Calculated properties

Compound	Symmetry	Case	Method	Remark	Result	experiment
orthorhombic Fe2PdAl2B2 (iron palladium aluminum boride)	No. 65	-0.8% biaxial strain in the (001) plane	PBEsol+DMFT	-	max. long-lived d moment (PM state) 0.677 μ_B; maximum instantaneous local moment of a d shell 1.768 μ_B; quasiparticle mass enhancement factor m*/mb 2.103	-
CaZrN2	R-3m	-	BEEF-vdW	without LO-TO splitting	ω_max(Γ) 591 cm⁻¹	-
orthorhombic PbSnO2 (lead tin oxide)	No. 59	-	r2SCAN+rVV10	-	reflectance at 589 nm 20.00 %; index of refraction at 589 nm 2.471; extinction coefficient κ (λ = 589 nm) 0.553; index of refraction at 193 nm 1.710; extinction coefficient κ (λ = 193 nm) 1.394	-
Fe3Sn	P63/mmc	-	mBEEF	-	net spin moment 1.9 Bohr magnetons per atom	saturation moment per atom = 1.7 μB (single crystal, 2 K, SQUID magnetometry)